Computed values

yttrium oxytelluride (space group I4/mmm), (103) facet
functional: DFT (r2SCAN)
surface energy per unit area: 0.80 J m⁻²

Cd5Tl2Te8 (space group I-4m2), (100) facet
functional: r2SCAN+rVV10
surface energy per unit area: 0.35 J m⁻²

Ti8SrBa7O24 (space group I4mm)
functional: r2SCAN+rVV10
E_f: -3.49 eV/atom

RbCs6SiAs7S15 (space group P-1)
functional: r2SCAN+rVV10
E_f: -0.79 eV/atom

Mn5GeSi2 (space group Cmcm)
functional: DFT (r2SCAN)
theoretical density: 6.42 g cm⁻³
energy above the lowest-energy combination of other phases: 4 meV per atom
cohesive energy Ec: 3.98 eV/atom
DOS at the Fermi level: 0.33 per eV per atom

SnTiMg5Sr2K2Sb6TeO30 (space group P3)
functional: DFT (r2SCAN)
computed min. direct gap: 3.36 eV

Cu3KO4 (space group Cmmm)
functional: r2SCAN+U+rVV10
E_f: -0.88 eV/atom

Al2Ir2Ca (space group I4/mmm), (112) facet
functional: DFT (r2SCAN)
vacuum work function: 4.18 eV

NbNaS6 (space group Cc), (010) facet
functional: r2SCAN+rVV10
ionisation energy: 5.12 eV

Al2O2(TeO3) (space group P-1)
functional: DFT (r2SCAN)
volume per atom: 11.7 Å^3/atom

MoNb4Ge5Sb5 (space group P4/n)
functional: DFT (r2SCAN)
volume per atom: 18.9 Å^3/atom

Pd6SrNaSi (space group F-43m), interstitial H (H_i)
functional: DFT (r2SCAN)
single-atom hydrogen binding energy in the host: 0.19 eV
volume change on inserting one H atom: 4.5 Å^3
change in total magnetic moment of the cell on adding one H atom: 0.00 Bohr magnetons

Ni9BC4N (space group P3m1)
functional: DFT (r2SCAN)
E_f: -0.09 eV/atom

HfLuN2 (space group I4_1/amd)
functional: DFT (r2SCAN)
magnetic moment: 0.00 μ_B/atom

Ba2Ca(BO3)2 (space group C2/m)
functional: DFT (r2SCAN)
volume per atom: 13.9 Å^3/atom
lab value: volume 13.76 Å³/atom (diffraction)

CaBaLiRbH6 (space group F-43m)
functional: DFT (r2SCAN)
volume per atom: 15.5 Å^3/atom